[LDA] YNiSiN (P4/nmm, No. 129), at the lattice parameters of LaNiSiN: DOS near EF (about ±0.2 eV) = 0.427 states/eV per atom
[HSE06] AuAsTe4 (C2/m, No. 12), under 3 GPa: DOS near EF (about ±0.2 eV) = 0.440 states/eV per atom
[LDA] Zr2ZnN (R-3m, No. 166): DOS near EF (about ±0.2 eV) = 0.597 states/eV per atom, average Fermi velocity = 3.296 10⁵ m/s
[mBEEF] InCu (Pmma, No. 51): DOS near EF (about ±0.2 eV) = 0.249 states/eV per atom, average Fermi velocity = 10.23 10⁵ m/s
[LAK] β-Sn (I4_1/amd, No. 141): DOS near EF (about ±0.2 eV) = 0.477 states/eV per atom, average Fermi velocity = 12.59 10⁵ m/s
[HSE06] MoRu3 (P6_3/mmc, No. 194): DOS near EF (about ±0.2 eV) = 0.847 states/eV per atom
[LDA (VWN)] BaCuGaSi2 (I-4m2, No. 119): DOS near EF (about ±0.2 eV) = 0.224 states/eV per atom
[WC] L12 NbZn3: DOS near EF (about ±0.2 eV) = 0.350 states/eV per atom, average Fermi velocity = 5.425 10⁵ m/s
[HSE06] B2 ZnMn (Pm-3m): DOS near EF (about ±0.2 eV) = 0.289 states/eV per atom, near-EF spin polarization = -27.47 %, maximum local spin moment = 4.287 μB; vs experimental value: Mn0.50Zn0.50 (alloy, β1, CsCl type, Pm-3m): ordered moment 3.4 μB (for Mn, canted, total Mn moment, neutron diffraction)
[WC] L21 TaCo2Al, -2.25% strain applied along the [110] axis: DOS near EF (about ±0.2 eV) = 0.487 states/eV per atom, average Fermi velocity = 2.743 10⁵ m/s, near-EF spin polarization = 11.90 %, maximum local spin moment = 0.988 μB; vs experimental value: unstrained TaCo2Al (Fm-3m): ordered moment 0.75 μB (for Co)
[r²SCAN+SOC] Mo3As (Pm-3n) (remark: doubtful): DOS near EF (about ±0.2 eV) = 0.625 states/eV per atom
[HISS] Y2AlSi2 (Immm, No. 71), -1% (001) biaxial strain: DOS near EF (about ±0.2 eV) = 0.321 states/eV per atom, strain energy = 2.483 meV per atom, mean in-plane stress (negative in compression) = -2.038 GPa
[r2SCAN] Eu2Cu2SiGe (P-6m2, No. 187), at the lattice parameters of Ca2Cu2SiGe (remark: doubtful: it relaxed to a cell whose proportions differ from the given one's by over 8%): DOS near EF (about ±0.2 eV) = 1.784 states/eV per atom, near-EF spin polarization = 76.75 %, maximum local spin moment = 6.713 μB
[PBEsol] LiCu2Si (Fm-3m): DOS near EF (about ±0.2 eV) = 0.222 states/eV per atom, average Fermi velocity = 10.72 10⁵ m/s, VRH shear modulus G = 61.87 GPa, aggregate Young's modulus Y (VRH) = 158.0 GPa, elastic tensor component C11 = 154.3 GPa, elastic tensor component C12 = 99.93 GPa
[LDA] L12 MnPt3: DOS near EF (about ±0.2 eV) = 0.928 states/eV per atom, average Fermi velocity = 3.704 10⁵ m/s, near-EF spin polarization = 40.13 %, maximum local spin moment = 3.447 μB; vs experimental value: ordered moment 3.64 μB (Cu3Au type, for Mn)
[PBEsol] TiPd3Au2 (Cmmm, No. 65): DOS near EF (about ±0.2 eV) = 0.478 states/eV per atom, VRH shear modulus G = 72.36 GPa, aggregate Young's modulus Y (VRH) = 193.0 GPa, Poisson's ratio (Hill) = 0.334, longitudinal wave speed cL in a polycrystal = 4.589 km s⁻¹, shear sound speed (polycrystalline) = 2.294 km s⁻¹
[PBEsol] tetragonal YC2: DOS near EF (about ±0.2 eV) = 0.254 states/eV per atom, average Fermi velocity = 9.487 10⁵ m/s
[LDA] MoGa (Cmcm, No. 63): DOS near EF (about ±0.2 eV) = 0.847 states/eV per atom, average Fermi velocity = 3.460 10⁵ m/s
[LDA] Y5Ge (C2/m) (remark: doubtful: the average over energy may be far from the value at the Fermi level itself, and can even change the other way): DOS near EF (about ±0.2 eV) = 1.330 states/eV per atom
[MS-B86bl] Pd7Zn (I4/mmm, No. 139): DOS near EF (about ±0.2 eV) = 1.224 states/eV per atom
[SCAN] Ag2LaInSi (I4mm, No. 107): DOS near EF (about ±0.2 eV) = 0.358 states/eV per atom
[optB86b-vdW] NbF4 (I4/mmm), +2% uniaxial strain along [100]: DOS near EF (about ±0.2 eV) = 0.643 states/eV per atom, strain energy = 3.598 meV per atom, uniaxial normal stress (compression negative) = 4.995 GPa
[rev-vdW-DF2] Ta2Li (P2_1/m, No. 11): DOS near EF (about ±0.2 eV) = 1.067 states/eV per atom
[MS2] Y3ZnNiCuAl3 (P-6, No. 174): DOS near EF (about ±0.2 eV) = 0.700 states/eV per atom
[HSE06] YScPtPd (F-43m, No. 216): DOS near EF (about ±0.2 eV) = 0.504 states/eV per atom, average Fermi velocity = 7.971 10⁵ m/s, VRH shear modulus G = 27.35 GPa, aggregate Young's modulus Y (VRH) = 76.09 GPa, elastic tensor component C11 = 165.6 GPa, elastic tensor component C12 = 91.87 GPa
[vdW-DF-cx] InAl2 (C2/m, No. 12): DOS near EF (about ±0.2 eV) = 0.445 states/eV per atom, average Fermi velocity = 11.38 10⁵ m/s
[LDA] NbTaV (Imma, No. 74), +4.5% [100]/[001] shear strain: DOS near EF (about ±0.2 eV) = 1.297 states/eV per atom
[TM] RuCu2Ag (F-43m, No. 216): DOS near EF (about ±0.2 eV) = 1.106 states/eV per atom, average Fermi velocity = 1.792 10⁵ m/s, near-EF spin polarization = -68.70 %, maximum local spin moment = 1.326 μB
[r²SCAN+rVV10] V2Cr3 (I4/mmm, No. 139), -0.5% (110) biaxial strain: DOS near EF (about ±0.2 eV) = 0.631 states/eV per atom, strain energy = 0.612 meV per atom, mean in-plane stress (negative in compression) = -1.681 GPa
[SCAN] VPt (P4/mmm, No. 123), +3% (100) biaxial strain: DOS near EF (about ±0.2 eV) = 0.610 states/eV per atom, average Fermi velocity = 5.024 10⁵ m/s, strain energy = 45.63 meV per atom, mean in-plane stress (negative in compression) = 17.96 GPa
[PBEsol] Pt2NiRu5 (I4/mmm), on the lattice of Co2NiRu5: DOS near EF (about ±0.2 eV) = 1.094 states/eV per atom
[rVV10] Al2LaPtGa (I4mm, No. 107): DOS near EF (about ±0.2 eV) = 0.496 states/eV per atom